TiO2 (titania) in P3121, #152 | SevenNet-0 (machine-learned potential) | mean atomic volume: 20.1 Å³/atom [experiment: TiO2 (P42/mnm): volume = 10.38 Å³/atom (diffraction)]
Ir5CoSi2Ge in Pm, #6 | MACE-MPA-0 (machine-learned potential) | mean atomic volume: 13.7 Å³/atom
alpha-lithium metaaluminate | PBE | Hill-averaged shear modulus GH: 100.6 GPa | E_Hill: 244.3 GPa | elastic tensor component C11: 395.9 GPa | elastic tensor component C12: 86.38 GPa | elastic tensor component C13: 27.50 GPa
ordered AlP0.5Sb0.375As0.125 in R3m, #160 | PBE | theoretical lowest direct bandgap: 0.581 eV